First-principles data

* CoB (cobalt monoboride) in Pnma, no. 62, wavelength: 633, thickness: 10: GGA-PBEsol (remark: only rough, in a semimetal) ratio of the second-largest to the largest principal plasma energy 0.97
* Rb₂Te₂ in P6̄2m, no. 189, (112̄2) surface plane: r2SCAN+rVV10 specific surface energy 0.29 J/m²
* BaB₂S₄ in Cc, no. 9: HSE computed smallest direct gap 3.69 eV, computed E_gap with SO coupling 3.59 eV
* Zn2GeO4 in R-3, gap: own, wavelength: 589, thickness: 500: r2SCAN with independent particles and HSE06's gap spread in the absorption edge across light polarizations 0.02 eV, absorption coefficient at 589 nm 0.00 per μm, theoretical maximum solar cell efficiency for a film 500 nm thick 0.0 %, ε_∞ (IPA) 3.03, Abbe number 33.3
* Sr3PrMn2O8 in Amm2: r²SCAN (remark: 4f moments left out; the magnetic order is undecided) magnetic moment per atom 0.50 μB per atom
* CoFe₄V in P4/mmm, no. 123, (110) surface plane: r²SCAN specific surface energy 2.57 J/m²
* SnTi₃Y₄O₁₄ in R3̄m, no. 166: r²SCAN density ρ 5.31 g/cm³, E_compound − E_competing phases 10 meV/atom, cohesive energy 6.79 eV per atom
* NaCl·H₂O in Pmma, no. 51, element: Cl, hole: whole: r2SCAN, with a whole hole first inflection point of the Cl K-edge with a full core hole 2825.3 eV, full-core-hole first-peak position in Cl 1s XAS 2827.9 eV, X-ray absorption cross section at the first maximum of the chlorine K edge in the full-core-hole approximation 0.130 Mb, position of the chlorine K-edge absorption maximum in the full core-hole (FCH) approximation 2827.9 eV
* In₂CdSe₂S₂ in P4̄2m, no. 111: r2SCAN+rVV10 density ρ 4.99 g/cm³, E_compound − E_competing phases 37 meV/atom, cohesive energy 3.31 eV per atom
* SnPd₅P in P4/mmm, no. 123: r²SCAN magnetic moment per atom 0.00 μB per atom
* GaHo₃Te₂ in C2/m, no. 12: HSE (remark: 4f levels left out) computed energy band gap 0.00 eV
* Zr₂As₃Se in P4mm, no. 99: anisotropic Eliashberg theory in r2SCAN anisotropic Eliashberg T_c (r2SCAN, with any spin-orbit correction) 0.1 K
* Zr₃YN₄ in Cmmm, no. 65: r²SCAN shear modulus 160 GPa, Young modulus 393 GPa
* Gd2W4O15 in P-1: r2SCAN+U+rVV10 (remark: the magnetic order is undecided) maximum local magnetic moment 6.85 μB, saturation magnetisation μ_0M_s 0.54 T, energy change from FM to the most stable non-FM ordering 0.0 meV per magnetic atom
* ordered In₀.₅Al₀.₅N in Pmc2₁, no. 26: r²SCAN lattice thermal conductivity along the a axis at 300 K from the Boltzmann transport equation with r2SCAN 97.33 W/(m K), κ_lat,b (300 K, BTE, r2SCAN) 62.57 W/(m K), r2SCAN BTE lattice thermal conductivity along c at 300 K 65.95 W/(m K), phonon MFP at 50% of cumulative κ_L at 300 K from the Boltzmann transport equation with r2SCAN 421.2 nm, Tr(κ_L)/3 of the isotopically pure material at 300 K (BTE, r2SCAN functional) 75.77 W/(m K), four-phonon contribution to the total scattering rate of heat-carrying phonons at 300 K (BTE, r2SCAN) 4.0 %
* La3ZnO in Imma: linear response in PBEsol electron-phonon interaction constant λ 0.48
* Zn₂SrLi₂Si₂ in R3̄m, no. 166: r²SCAN volume 18.9 Å³/atom
* Pb₃CaTe₄ in R3̄m, no. 166: r2SCAN+rVV10, without spin-orbit coupling, averaged at 300 K, over all directions avg. m_h* 0.20 m0
* quaternary Heusler SnNiCoMn: r2SCAN, Reuss's bound at 300 K Reuss bulk modulus K_R at 300 K (r2SCAN) 145.9 GPa
* Co₃V₂O₈ (cobalt orthovanadate) in Cmce, no. 64: r²SCAN volume 10.8 Å³/atom; vs expt.: volume 11.07 Å³/atom (diffraction)
* GeI₂ (germanium diiodide) in R3̄m, no. 166: rev-vdW-DF2 volume 35.9 Å³/atom; vs expt.: GeI2 (P-6m2): volume 32.94 Å³/atom (diffraction)
* AlFe₃Mg₂ in R3̄m, no. 166: r²SCAN bulk modulus B_0 91 GPa
* Nd₃AsSe₂ in Immm, no. 71: Meep, on r2SCAN+rVV10 contrast of the reticle's dense line/space pattern 96.5 %, mask ΔBF between two pitches 5.5 nm
* HgMg₂ in Pnma, no. 62, (013) surface plane: r2SCAN+rVV10 specific surface energy 0.83 J/m²
* Rb2HfO3 in Cmcm: r2SCAN0 computed energy band gap 6.21 eV
* V₂CoMgBa₂F₁₄ in C2/c, no. 15, temperature: 300, mass of: Mg, mass: 87.6: Boltzmann equation in r2SCAN+U, with Mg's mass set to 87.6 (remark: without scattering by spins) κ_lat,b(300 K) from r²SCAN+U BTE calculations with the mass of one atomic species changed 1.06 W/(m K), c-axis lattice thermal conductivity at 300 K from the Boltzmann transport equation in r2SCAN+U with the atomic mass of one element modified 1.15 W/(m K)
* AuZnRbS₂ in Cmme, no. 67: r²SCAN formation energy per atom -0.91 eV per atom
* AgInSnS4 in Imma: r2SCAN+rVV10 computed energy band gap 0.94 eV
* ordered Hf₀.₇₅Zr₀.₂₅N in P6₃/mmc, no. 194: G0W0 from r2SCAN G0W0 electron lifetime at 2 eV 8.9 fs, G₀W₀ IMFP for 2 eV electrons 5.3 nm, G₀W₀ IMFP for 5 eV electrons 0.7 nm, inelastic lifetime τ of 2 eV holes in the G0W0 approximation 5.6 fs, G0W0 hole inelastic mean free path at 2 eV 4.2 nm
* VCr₂O₆ in P4₂/mnm, no. 136: r²SCAN computed energy band gap 0.00 eV
* AgRb₃Si₄ in Pmmn, no. 59: r²SCAN formation energy per atom -0.11 eV per atom
* MnNaKO₂ in C2/m, no. 12, temperature: 300: Boltzmann equation in r2SCAN+U (remark: without scattering by spins) r2SCAN+U direction-averaged lattice thermal conductivity κ_L at 300 K 3.66 W/(m K), κ_lat along the lowest-conductivity axis (T = 300 K, BTE, r²SCAN+U) 2.14 W/(m K), ratio of maximum to minimum directional lattice thermal conductivity at 300 K from the Boltzmann transport equation with r2SCAN+U 2.53